We ran r²SCAN+rVV10 on K₆BiH₂Br [Fm-3m, No. 225] and found that its ρ is 2.86 g/cm³ and its cohesive energy is 2.13 eV/atom. We ran DFT-r2SCAN on UO2 [Immm] and found that its volume is 13.6 Å3/atom. Experimentally, UO2 (Fm-3m) has a volume of 13.63 Å³/atom (diffraction). We ran DFT-r2SCAN on sodium cadmium arsenide (NaCdAs) [Pnma, No. 62] and found that its ρ is 5.14 g/cm³, its formation energy with respect to competing phases is -99 meV per atom and its cohesive energy is 2.18 eV/atom. When copper zinc sulfide (Cu₂ZnS₂) [P-3m1, No. 164] is calculated with HSEsol, the net spin moment is 0.00 μ_B/atom. We ran DFT-r2SCAN on cesium rubidium mercury fluoride (Cs₂RbHgF₅) [P4mm, No. 99] and found that its ρ is 5.15 g/cm³, its formation energy with respect to competing phases is 30 meV per atom and its cohesive energy is 3.26 eV/atom. When Cs₃Ag(CN)₂ [P-3m1, No. 164] is calculated with DFT-r2SCAN, the volume is 29.9 Å3/atom. We ran r²SCAN+U on beryllium nickel iron oxide (Be₂NiFeO₄) [P-3m1, No. 164] and found that its ρ is 4.57 g/cm³, its formation energy with respect to competing phases is 224 meV per atom and its total DOS at the Fermi energy is 0.12 per eV per atom. When VMnB [Pnma] is calculated with DFT-r2SCAN, the calculated E_gap is 0.00 eV. We ran DFT-PBE on cesium manganese sulfide (Cs₂MnS₂) [Ibam, No. 72] and found that its volume is 33.3 Å3/atom. Experimentally, it has a volume of 33.54 Å³/atom (diffraction). We ran r²SCAN+rVV10 on ThTe₂I₂ [C2/m, No. 12] and found that its volume is 40.3 Å3/atom. Measurements on it find a volume of 39.44 Å³/atom (diffraction). When Mn₂SiO₄ [I-42d, No. 122] is calculated with r²SCAN+U, the ρ is 3.88 g/cm³. Measurements on Mn2SiO4 (tephroite, Pnma) find a density of 4.043 g/cm³. We ran r²SCAN+rVV10 on PaPo₂ [P4/nmm, No. 129] and found that its volume is 33.1 Å3/atom. We ran r²SCAN+rVV10 on radium zinc antimonide (Ra₂ZnSb₂) [Ibam, No. 72] and found that its net spin moment is 0.00 μ_B/atom. We ran DFT-r2SCAN on Li2CuBr4 [C2/m] and found that its ΔH_f is -1.16 eV/atom. When potassium copper fluoride (K₄CuF₅) [R-3m, No. 166] is calculated with r²SCAN+rVV10, the calculated E_gap is 2.84 eV. When Os₇Ir₂Cu intermetallic [P-6m2, No. 187] is calculated with DFT-PBE, the compression modulus is 343 GPa. We ran HSEsol on cubic KSnCl₃ and found that its calculated direct band gap is 1.01 eV, its bandgap calculated with spin–orbit coupling (SOC) is 0.63 eV, its ρ is 2.65 g/cm³ and its formation energy with respect to competing phases is 83 meV per atom. We ran r²SCAN+rVV10 on TiSnS3 [Pnma] and found that its calculated E_gap is 0.00 eV. When lithium nickel oxide (LiNiO₂) [C2, No. 5] is calculated with DFT-r2SCAN (remark: the magnetic order is undecided), the highest magnetic moment on any atom is 1.43 μ_B, the saturation magnetisation μ_0M_s is 0.00 T and the energy by which FM order is favored over the best competing order is -74 meV per magnetic atom. When rubidium tungsten molybdenum sulfide (RbWMo₂S₃) [Pm, No. 6] is calculated with r²SCAN+rVV10, the modulus of rigidity is 23 GPa and the Young modulus is 59 GPa. We ran DFT-r2SCAN on B7O9Cl3 [R3] and found that its net spin moment is 0.00 μ_B/atom. We ran r²SCAN+U on manganese scandium oxide (MnScO₃) [Pnma, No. 62] and found that its ΔH_f is -2.93 eV/atom. We ran DFT-PBE on holmium platinum germanide (HoPt₂Ge) [P6₃/mmc, No. 194] and found that its modulus of rigidity is 50.2 GPa and its Young modulus is 134 GPa. When lithium gold fluoride (LiAuF₄) [C2/c, No. 15] is calculated with DFT-r2SCAN, the ΔH_f is -1.92 eV/atom.